1. Ti4NiP (P4/mcc), +1.5% biaxial strain in the (100) plane, other dimensions held: PBEsol avg. NN distance rNN 2.534 angstrom, shortest Ni nearest-neighbour distance 2.479 angstrom, distance from nickel to the furthest atom in its first coordination sphere 2.578 angstrom
2. marcasite-type RuP₂ (Pnnm), +3% uniaxial strain along [100]: MACE-MPA-0+D3(BJ) (machine-learned potential) cell volume per atom 14.4 Å³/atom; vs measured: unstrained RuP2 (Pnnm): volume 14.42 Å³/atom (diffraction)
3. NaBiSTe (Pmm2): LDA (remark: doubtful: it includes the strain energy of another functional's geometry) enthalpy of formation -0.55 eV/atom
4. Hf₃TaS₆Se₂, sheet: PBE electron work function 5.30 eV
5. tetragonal Ba₂HfO₄ (I4/mmm): PBEsol cell volume per atom 16.6 Å³/atom
6. Co2GePd2Si5 (P4mm), on the lattice of Co2AgPd2Si5: PBEsol avg. NN distance rNN 2.509 angstrom, ⟨d⟩ from the Ge site to its 12 NNs 2.851 angstrom
7. monoclinic CoPtNi₆Si₈ (Pm), at 5 GPa: PBEsol lattice parameter a 5.092 angstrom, lattice parameter b 3.341 angstrom, length of lattice vector c 11.15 angstrom, crystallographic density Dx 7.274 g/cm3, avg. NN distance rNN 2.260 angstrom, shortest Pt nearest-neighbour distance 2.351 angstrom
8. 1T-PtSe₂ (P-3m1), at 1 GPa: PBE+D3(BJ) density of states N(E) averaged over approximately EF ± 0.2 eV 0.244 states/eV per atom